Computed values

formula & space group & case & functional & remark & maximum site-projected spin moment [μ_B] & experiment \\
\hline
α-O$_{4}$TeV & - & - & r²SCAN & - & 0.820 & - \\
BaO$_{6}$Ru$_{2}$Sr & Imm2, #44 & - & HSE & - & 1.431 & - \\
(110) CrF$_{8}$Sc$_{2}$ surface & C2/m, #12 & 10.2 Å thick film & r²SCAN & - & 3.266 & - \\
Lu2AlNbO7 & Cm & neutral Lu vacancy, 33-atom cell & GGA-PBEsol & - & 0.613 & - \\
Al$_{3}$Fe$_{4}$Mn & P4/mmm, #123 & Zn substituting for Al (8-fold site), site fraction 1/12 & GGA-PBEsol & - & 1.827 & - \\
(010) Ga$_{2}$MnO$_{4}$ surface & C2/m, #12 & 7.5 Å thick film & HISS & not the ground state & 4.441 & - \\
FeO$_{4}$Se & Pmn2$_{1}$, #31 & - & GGA-PBEsol & not the ground state & 3.469 & - \\
FeTa2O6 & C2/m & - & r²SCAN+rVV10 & - & 3.494 & FeTa2O6 (P42/mnm): ordered moment 4.08 μB (for Fe) \\
K2IrO4 & C2/m & neutral O vacancy (next to 1 Ir), 28-atom cell & GGA-PBEsol & doubtful: differences from other cells or methods may come from unequal k-meshes, smearings or other settings & 0.612 & - \\
AsGa$_{3}$NP & P3m1, #156 & neutral P vacancy (site 1 of 2), 48 atoms per supercell & MS-B86bl & - & 0.114 & - \\
BaBiO$_{6}$Rh & P312, #149 & - & GGA-PBEsol & - & 0.901 & - \\
BaFeTeO6 & P312 & (11-20) surface, 5.1 Å film & HLE16 & - & 3.200 & - \\
(110) InMnScSe$_{3}$ surface & Cmcm, #63 & 7.4 Å thick film & HISS & not the ground state & 4.396 & - \\
Mn$_{3}$O$_{6}$W & R3, #146 & - & r²SCAN+rVV10 & - & 4.247 & ordered moment 4.4 μB (Ni3TeO6-type, for Mn, 5 K, neutron powder diffraction) \\
AsCd$_{8}$Mg$_{8}$S$_{4}$Te$_{11}$ & C2, #5 & - & BEEF-vdW & - & 0.274 & - \\
Al$_{2}$BiLaO$_{6}$ & Imm2, #44 & Si substituting for Bi, site fraction 1/4 & HSE & doubtful: the result may have an error that comes from the set-up or the analysis & 0.190 & - \\